DFT results

Within HSE06, sinoite (Si2ON2) is found to have a lattice thermal conductivity in its best direction at 300 K by the Boltzmann equation in HSE06 of 99.00 W/(m K) and a rise in the lattice thermal conductivity in HSE06 at 300 K with one isotope of each element of 1.6 %.

Within HSE06, DyAlWO6 in Pna21 (temperature: 300) is found to have a lattice thermal conductivity in its best direction at 300 K by the Boltzmann equation in HSE06 of 7.88 W/(m K), a mean lattice thermal conductivity with one isotope of each element at 300 K by the Boltzmann equation in HSE06 of 6.57 W/(m K), a share of the heat-carrying phonons' scattering that is by four-phonon collisions at 300 K by the Boltzmann equation in HSE06 of 2.8 %, a free path beyond which half of the heat is carried at 300 K by the Boltzmann equation in HSE06 of 52.4 nm, a lattice thermal conductivity along a at 300 K by the Boltzmann equation in HSE06 of 4.95 W/(m K) and a lattice thermal conductivity along b at 300 K by the Boltzmann equation in HSE06 of 6.74 W/(m K).

Be2MgS3 in Cmc21, No. 36 (temperature: 300) was studied in HSE06, where its lattice thermal conductivity in its best direction at 300 K by the Boltzmann equation in HSE06 equals 27.23 W/(m K), its mean lattice thermal conductivity with one isotope of each element at 300 K by the Boltzmann equation in HSE06 equals 26.80 W/(m K), its share of the heat-carrying phonons' scattering that is by four-phonon collisions at 300 K by the Boltzmann equation in HSE06 equals 5.2 %, its free path beyond which half of the heat is carried at 300 K by the Boltzmann equation in HSE06 equals 199.6 nm, its lattice thermal conductivity along a at 300 K by the Boltzmann equation in HSE06 equals 24.48 W/(m K) and its lattice thermal conductivity along b at 300 K by the Boltzmann equation in HSE06 equals 27.23 W/(m K).

YbS2 in Pa-3, No. 205 (temperature: 300) was studied in HSE06, where its lattice thermal conductivity in its best direction at 300 K by the Boltzmann equation in HSE06 equals 2.35 W/(m K), its mean lattice thermal conductivity with one isotope of each element at 300 K by the Boltzmann equation in HSE06 equals 2.37 W/(m K), its share of the heat-carrying phonons' scattering that is by four-phonon collisions at 300 K by the Boltzmann equation in HSE06 equals 23.5 %, its free path beyond which half of the heat is carried at 300 K by the Boltzmann equation in HSE06 equals 30.7 nm, its lattice thermal conductivity along a at 300 K by the Boltzmann equation in HSE06 equals 2.35 W/(m K) and its lattice thermal conductivity along b at 300 K by the Boltzmann equation in HSE06 equals 2.35 W/(m K).

NbAlO4 in I41md, No. 109 (temperature: 300) was studied in HSE06, where its lattice thermal conductivity in its best direction at 300 K by the Boltzmann equation in HSE06 equals 7.00 W/(m K), its mean lattice thermal conductivity with one isotope of each element at 300 K by the Boltzmann equation in HSE06 equals 6.69 W/(m K), its share of the heat-carrying phonons' scattering that is by four-phonon collisions at 300 K by the Boltzmann equation in HSE06 equals 10.8 %, its free path beyond which half of the heat is carried at 300 K by the Boltzmann equation in HSE06 equals 11.0 nm, its lattice thermal conductivity along a at 300 K by the Boltzmann equation in HSE06 equals 7.00 W/(m K) and its lattice thermal conductivity along b at 300 K by the Boltzmann equation in HSE06 equals 7.00 W/(m K). Experiment gives NbAlO4 (C2/m) a thermal conductivity of 2 W/(m K) (polycrystal, 90.6% dense, 298 K, laser flash with DSC heat capacity).

Within HSE06, SnHfO4 in P2/c, No. 13 is found to have a lattice thermal conductivity in its best direction at 300 K by the Boltzmann equation in HSE06 of 19.31 W/(m K).

Within HSE06, GdCuO2 in P63/mmc (temperature: 300) (remark: without scattering by spins) is found to have a lattice thermal conductivity in its best direction at 300 K by the Boltzmann equation in HSE06 of 24.27 W/(m K), a mean lattice thermal conductivity with one isotope of each element at 300 K by the Boltzmann equation in HSE06 of 20.42 W/(m K), a lattice thermal conductivity along a at 300 K by the Boltzmann equation in HSE06 of 17.85 W/(m K), a lattice thermal conductivity along b at 300 K by the Boltzmann equation in HSE06 of 17.85 W/(m K) and a lattice thermal conductivity along c at 300 K by the Boltzmann equation in HSE06 of 24.27 W/(m K).

Cd3Cs2Te4 in Ibam, No. 72 (temperature: 300) was studied in HSE06, where its lattice thermal conductivity in its best direction at 300 K by the Boltzmann equation in HSE06 equals 0.41 W/(m K), its mean lattice thermal conductivity with one isotope of each element at 300 K by the Boltzmann equation in HSE06 equals 0.35 W/(m K), its share of the heat-carrying phonons' scattering that is by four-phonon collisions at 300 K by the Boltzmann equation in HSE06 equals 23.0 %, its free path beyond which half of the heat is carried at 300 K by the Boltzmann equation in HSE06 equals 7.5 nm, its lattice thermal conductivity along a at 300 K by the Boltzmann equation in HSE06 equals 0.41 W/(m K) and its lattice thermal conductivity along b at 300 K by the Boltzmann equation in HSE06 equals 0.39 W/(m K).

Sc2O2Te in P21/m, No. 11 (temperature: 300) was studied in HSE06, where its lattice thermal conductivity in its best direction at 300 K by the Boltzmann equation in HSE06 equals 8.54 W/(m K), its mean lattice thermal conductivity with one isotope of each element at 300 K by the Boltzmann equation in HSE06 equals 6.55 W/(m K), its share of the heat-carrying phonons' scattering that is by four-phonon collisions at 300 K by the Boltzmann equation in HSE06 equals 5.8 %, its free path beyond which half of the heat is carried at 300 K by the Boltzmann equation in HSE06 equals 16.5 nm, its lattice thermal conductivity along a at 300 K by the Boltzmann equation in HSE06 equals 4.46 W/(m K) and its lattice thermal conductivity along b at 300 K by the Boltzmann equation in HSE06 equals 8.54 W/(m K).

CdBe4Te5 in P-4m2 (temperature: 300) was studied in HSE06, where its lattice thermal conductivity in its best direction at 300 K by the Boltzmann equation in HSE06 equals 15.43 W/(m K), its mean lattice thermal conductivity with one isotope of each element at 300 K by the Boltzmann equation in HSE06 equals 13.72 W/(m K), its share of the heat-carrying phonons' scattering that is by four-phonon collisions at 300 K by the Boltzmann equation in HSE06 equals 9.1 %, its free path beyond which half of the heat is carried at 300 K by the Boltzmann equation in HSE06 equals 63.9 nm, its lattice thermal conductivity along a at 300 K by the Boltzmann equation in HSE06 equals 15.43 W/(m K) and its lattice thermal conductivity along b at 300 K by the Boltzmann equation in HSE06 equals 15.43 W/(m K).

Rb2WO6Te in P213, No. 198 (temperature: 300) was studied in HSE06, where its lattice thermal conductivity in its best direction at 300 K by the Boltzmann equation in HSE06 equals 0.67 W/(m K), its mean lattice thermal conductivity with one isotope of each element at 300 K by the Boltzmann equation in HSE06 equals 0.67 W/(m K), its share of the heat-carrying phonons' scattering that is by four-phonon collisions at 300 K by the Boltzmann equation in HSE06 equals 27.4 %, its free path beyond which half of the heat is carried at 300 K by the Boltzmann equation in HSE06 equals 5.0 nm, its lattice thermal conductivity along a at 300 K by the Boltzmann equation in HSE06 equals 0.67 W/(m K) and its lattice thermal conductivity along b at 300 K by the Boltzmann equation in HSE06 equals 0.67 W/(m K).

V2ZnK2O7 in P-421m, No. 113 (temperature: 300) was studied in HSE06, where its lattice thermal conductivity in its best direction at 300 K by the Boltzmann equation in HSE06 equals 1.11 W/(m K), its mean lattice thermal conductivity with one isotope of each element at 300 K by the Boltzmann equation in HSE06 equals 0.94 W/(m K), its share of the heat-carrying phonons' scattering that is by four-phonon collisions at 300 K by the Boltzmann equation in HSE06 equals 27.4 %, its free path beyond which half of the heat is carried at 300 K by the Boltzmann equation in HSE06 equals 7.7 nm, its lattice thermal conductivity along a at 300 K by the Boltzmann equation in HSE06 equals 1.11 W/(m K) and its lattice thermal conductivity along b at 300 K by the Boltzmann equation in HSE06 equals 1.11 W/(m K).

NiMgO2 in R-3m, No. 166 (temperature: 300, grain: 20) was studied in HSE06 (remark: without scattering by spins), where its lattice thermal conductivity in its best direction at 300 K by the Boltzmann equation in HSE06 equals 25.55 W/(m K), its mean lattice thermal conductivity with one isotope of each element at 300 K by the Boltzmann equation in HSE06 equals 25.29 W/(m K), its lattice thermal conductivity along a at 300 K by the Boltzmann equation in HSE06 equals 25.55 W/(m K), its lattice thermal conductivity along b at 300 K by the Boltzmann equation in HSE06 equals 25.55 W/(m K) and its lattice thermal conductivity along c at 300 K by the Boltzmann equation in HSE06 equals 20.83 W/(m K).

Within HSE06, BeB2CN4 in Pmn21, No. 31 (temperature: 300) is found to have a lattice thermal conductivity in its best direction at 300 K by the Boltzmann equation in HSE06 of 529.28 W/(m K), a mean lattice thermal conductivity with one isotope of each element at 300 K by the Boltzmann equation in HSE06 of 595.18 W/(m K), a share of the heat-carrying phonons' scattering that is by four-phonon collisions at 300 K by the Boltzmann equation in HSE06 of 0.6 %, a free path beyond which half of the heat is carried at 300 K by the Boltzmann equation in HSE06 of 385.4 nm, a lattice thermal conductivity along a at 300 K by the Boltzmann equation in HSE06 of 465.49 W/(m K) and a lattice thermal conductivity along b at 300 K by the Boltzmann equation in HSE06 of 515.00 W/(m K).

Within HSE06, Ga2OF4 in P-1, No. 2 (temperature: 300) is found to have a lattice thermal conductivity in its best direction at 300 K by the Boltzmann equation in HSE06 of 2.80 W/(m K), a mean lattice thermal conductivity with one isotope of each element at 300 K by the Boltzmann equation in HSE06 of 1.87 W/(m K), a share of the heat-carrying phonons' scattering that is by four-phonon collisions at 300 K by the Boltzmann equation in HSE06 of 27.0 %, a free path beyond which half of the heat is carried at 300 K by the Boltzmann equation in HSE06 of 2.4 nm, a lattice thermal conductivity along a at 300 K by the Boltzmann equation in HSE06 of 1.88 W/(m K) and a lattice thermal conductivity along b at 300 K by the Boltzmann equation in HSE06 of 1.81 W/(m K).

Within HSE06, SnMgRb2Te4 in I-42m, No. 121 (temperature: 300) is found to have a lattice thermal conductivity in its best direction at 300 K by the Boltzmann equation in HSE06 of 1.36 W/(m K), a mean lattice thermal conductivity with one isotope of each element at 300 K by the Boltzmann equation in HSE06 of 0.77 W/(m K), a share of the heat-carrying phonons' scattering that is by four-phonon collisions at 300 K by the Boltzmann equation in HSE06 of 15.9 %, a free path beyond which half of the heat is carried at 300 K by the Boltzmann equation in HSE06 of 8.9 nm, a lattice thermal conductivity along a at 300 K by the Boltzmann equation in HSE06 of 0.46 W/(m K) and a lattice thermal conductivity along b at 300 K by the Boltzmann equation in HSE06 of 0.46 W/(m K).

Within HSE06, MoBO3 in R-3c, No. 167 (temperature: 300) (remark: without scattering by spins) is found to have a lattice thermal conductivity in its best direction at 300 K by the Boltzmann equation in HSE06 of 37.48 W/(m K), a mean lattice thermal conductivity with one isotope of each element at 300 K by the Boltzmann equation in HSE06 of 38.86 W/(m K), a lattice thermal conductivity along a at 300 K by the Boltzmann equation in HSE06 of 37.48 W/(m K), a lattice thermal conductivity along b at 300 K by the Boltzmann equation in HSE06 of 37.48 W/(m K) and a lattice thermal conductivity along c at 300 K by the Boltzmann equation in HSE06 of 33.35 W/(m K).

MnZnSe2 in I-42d, No. 122 (temperature: 300) was studied in HSE06 (remark: without scattering by spins), where its lattice thermal conductivity in its best direction at 300 K by the Boltzmann equation in HSE06 equals 11.64 W/(m K), its mean lattice thermal conductivity with one isotope of each element at 300 K by the Boltzmann equation in HSE06 equals 11.86 W/(m K), its lattice thermal conductivity along a at 300 K by the Boltzmann equation in HSE06 equals 11.57 W/(m K), its lattice thermal conductivity along b at 300 K by the Boltzmann equation in HSE06 equals 11.57 W/(m K) and its lattice thermal conductivity along c at 300 K by the Boltzmann equation in HSE06 equals 11.64 W/(m K).

Within HSE06, Al4ZnAs4Se in R3m, No. 160 (temperature: 300) is found to have a lattice thermal conductivity in its best direction at 300 K by the Boltzmann equation in HSE06 of 27.20 W/(m K), a mean lattice thermal conductivity with one isotope of each element at 300 K by the Boltzmann equation in HSE06 of 23.73 W/(m K), a share of the heat-carrying phonons' scattering that is by four-phonon collisions at 300 K by the Boltzmann equation in HSE06 of 11.6 %, a free path beyond which half of the heat is carried at 300 K by the Boltzmann equation in HSE06 of 114.7 nm, a lattice thermal conductivity along a at 300 K by the Boltzmann equation in HSE06 of 27.20 W/(m K) and a lattice thermal conductivity along b at 300 K by the Boltzmann equation in HSE06 of 27.20 W/(m K).

GaZn2LiO4 in I-42m, No. 121 (temperature: 300) was studied in HSE06, where its lattice thermal conductivity in its best direction at 300 K by the Boltzmann equation in HSE06 equals 28.74 W/(m K), its mean lattice thermal conductivity with one isotope of each element at 300 K by the Boltzmann equation in HSE06 equals 26.18 W/(m K), its share of the heat-carrying phonons' scattering that is by four-phonon collisions at 300 K by the Boltzmann equation in HSE06 equals 6.6 %, its free path beyond which half of the heat is carried at 300 K by the Boltzmann equation in HSE06 equals 98.8 nm, its lattice thermal conductivity along a at 300 K by the Boltzmann equation in HSE06 equals 22.45 W/(m K) and its lattice thermal conductivity along b at 300 K by the Boltzmann equation in HSE06 equals 22.45 W/(m K).

Within HSE06, beta-Si3N4 in P63/m, No. 176 is found to have a lattice thermal conductivity in its best direction at 300 K by the Boltzmann equation in HSE06 of 325.13 W/(m K).

AlScO3 in R3c, No. 161 (temperature: 300, grain: 20) was studied in HSE06, where its lattice thermal conductivity in its best direction at 300 K by the Boltzmann equation in HSE06 equals 15.45 W/(m K), its mean lattice thermal conductivity with one isotope of each element at 300 K by the Boltzmann equation in HSE06 equals 15.28 W/(m K), its share of the heat-carrying phonons' scattering that is by four-phonon collisions at 300 K by the Boltzmann equation in HSE06 equals 2.4 %, its free path beyond which half of the heat is carried at 300 K by the Boltzmann equation in HSE06 equals 57.9 nm, its lattice thermal conductivity along a at 300 K by the Boltzmann equation in HSE06 equals 15.45 W/(m K) and its lattice thermal conductivity along b at 300 K by the Boltzmann equation in HSE06 equals 15.45 W/(m K).

Within HSE06, MnPaCSb in P4/nmm, No. 129 (temperature: 300) (remark: without scattering by spins, k-mesh untested) is found to have a lattice thermal conductivity in its best direction at 300 K by the Boltzmann equation in HSE06 of 9.07 W/(m K), a mean lattice thermal conductivity with one isotope of each element at 300 K by the Boltzmann equation in HSE06 of 6.69 W/(m K), a lattice thermal conductivity along a at 300 K by the Boltzmann equation in HSE06 of 9.07 W/(m K), a lattice thermal conductivity along b at 300 K by the Boltzmann equation in HSE06 of 9.07 W/(m K) and a lattice thermal conductivity along c at 300 K by the Boltzmann equation in HSE06 of 1.77 W/(m K).

TiOS in I4/m, No. 87 (temperature: 300) was studied in HSE06, where its lattice thermal conductivity in its best direction at 300 K by the Boltzmann equation in HSE06 equals 4.96 W/(m K), its mean lattice thermal conductivity with one isotope of each element at 300 K by the Boltzmann equation in HSE06 equals 3.28 W/(m K), its share of the heat-carrying phonons' scattering that is by four-phonon collisions at 300 K by the Boltzmann equation in HSE06 equals 11.0 %, its free path beyond which half of the heat is carried at 300 K by the Boltzmann equation in HSE06 equals 17.5 nm, its lattice thermal conductivity along a at 300 K by the Boltzmann equation in HSE06 equals 2.43 W/(m K) and its lattice thermal conductivity along b at 300 K by the Boltzmann equation in HSE06 equals 2.43 W/(m K).

Within HSE06, KNa4LiAlAs3 in P-1 (temperature: 300) is found to have a lattice thermal conductivity in its best direction at 300 K by the Boltzmann equation in HSE06 of 0.78 W/(m K), a mean lattice thermal conductivity with one isotope of each element at 300 K by the Boltzmann equation in HSE06 of 0.68 W/(m K), a share of the heat-carrying phonons' scattering that is by four-phonon collisions at 300 K by the Boltzmann equation in HSE06 of 14.8 %, a free path beyond which half of the heat is carried at 300 K by the Boltzmann equation in HSE06 of 10.5 nm, a lattice thermal conductivity along a at 300 K by the Boltzmann equation in HSE06 of 0.77 W/(m K) and a lattice thermal conductivity along b at 300 K by the Boltzmann equation in HSE06 of 0.68 W/(m K).

Within HSE06, Al4ZnMgS8 in F-43m, No. 216 (temperature: 300) is found to have a lattice thermal conductivity in its best direction at 300 K by the Boltzmann equation in HSE06 of 10.07 W/(m K), a mean lattice thermal conductivity with one isotope of each element at 300 K by the Boltzmann equation in HSE06 of 10.17 W/(m K), a share of the heat-carrying phonons' scattering that is by four-phonon collisions at 300 K by the Boltzmann equation in HSE06 of 3.5 %, a free path beyond which half of the heat is carried at 300 K by the Boltzmann equation in HSE06 of 102.2 nm, a lattice thermal conductivity along a at 300 K by the Boltzmann equation in HSE06 of 10.07 W/(m K) and a lattice thermal conductivity along b at 300 K by the Boltzmann equation in HSE06 of 10.07 W/(m K).

Within HSE06, AlMgKAs2 in P2/m, No. 10 (temperature: 300) is found to have a lattice thermal conductivity in its best direction at 300 K by the Boltzmann equation in HSE06 of 6.45 W/(m K), a mean lattice thermal conductivity with one isotope of each element at 300 K by the Boltzmann equation in HSE06 of 4.38 W/(m K), a share of the heat-carrying phonons' scattering that is by four-phonon collisions at 300 K by the Boltzmann equation in HSE06 of 12.6 %, a free path beyond which half of the heat is carried at 300 K by the Boltzmann equation in HSE06 of 26.4 nm, a lattice thermal conductivity along a at 300 K by the Boltzmann equation in HSE06 of 4.77 W/(m K) and a lattice thermal conductivity along b at 300 K by the Boltzmann equation in HSE06 of 6.45 W/(m K).

Be2BPN4 in Pc, No. 7 was studied in HSE06, where its lattice thermal conductivity in its best direction at 300 K by the Boltzmann equation in HSE06 equals 239.75 W/(m K).

Within HSE06, ScAlTeO6 in P312 (temperature: 300) is found to have a lattice thermal conductivity in its best direction at 300 K by the Boltzmann equation in HSE06 of 15.64 W/(m K), a mean lattice thermal conductivity with one isotope of each element at 300 K by the Boltzmann equation in HSE06 of 14.35 W/(m K), a share of the heat-carrying phonons' scattering that is by four-phonon collisions at 300 K by the Boltzmann equation in HSE06 of 2.2 %, a free path beyond which half of the heat is carried at 300 K by the Boltzmann equation in HSE06 of 47.4 nm, a lattice thermal conductivity along a at 300 K by the Boltzmann equation in HSE06 of 15.64 W/(m K) and a lattice thermal conductivity along b at 300 K by the Boltzmann equation in HSE06 of 15.64 W/(m K).

Within HSE06, Sc5LuTl2Te10 in Pm, No. 6 (temperature: 300) is found to have a lattice thermal conductivity in its best direction at 300 K by the Boltzmann equation in HSE06 of 0.63 W/(m K), a mean lattice thermal conductivity with one isotope of each element at 300 K by the Boltzmann equation in HSE06 of 0.38 W/(m K), a share of the heat-carrying phonons' scattering that is by four-phonon collisions at 300 K by the Boltzmann equation in HSE06 of 22.0 %, a free path beyond which half of the heat is carried at 300 K by the Boltzmann equation in HSE06 of 1.8 nm, a lattice thermal conductivity along a at 300 K by the Boltzmann equation in HSE06 of 0.29 W/(m K) and a lattice thermal conductivity along b at 300 K by the Boltzmann equation in HSE06 of 0.63 W/(m K).

SnGa5KP6 in R3m, No. 160 (temperature: 300) was studied in HSE06, where its lattice thermal conductivity in its best direction at 300 K by the Boltzmann equation in HSE06 equals 18.35 W/(m K), its mean lattice thermal conductivity with one isotope of each element at 300 K by the Boltzmann equation in HSE06 equals 13.96 W/(m K), its share of the heat-carrying phonons' scattering that is by four-phonon collisions at 300 K by the Boltzmann equation in HSE06 equals 13.4 %, its free path beyond which half of the heat is carried at 300 K by the Boltzmann equation in HSE06 equals 60.8 nm, its lattice thermal conductivity along a at 300 K by the Boltzmann equation in HSE06 equals 18.35 W/(m K) and its lattice thermal conductivity along b at 300 K by the Boltzmann equation in HSE06 equals 18.35 W/(m K).

NiKO2 in P-1, No. 2 (temperature: 300) was studied in HSE06 (remark: without scattering by spins), where its lattice thermal conductivity in its best direction at 300 K by the Boltzmann equation in HSE06 equals 10.78 W/(m K), its mean lattice thermal conductivity with one isotope of each element at 300 K by the Boltzmann equation in HSE06 equals 5.13 W/(m K), its lattice thermal conductivity along a at 300 K by the Boltzmann equation in HSE06 equals 2.50 W/(m K), its lattice thermal conductivity along b at 300 K by the Boltzmann equation in HSE06 equals 1.98 W/(m K) and its lattice thermal conductivity along c at 300 K by the Boltzmann equation in HSE06 equals 10.78 W/(m K).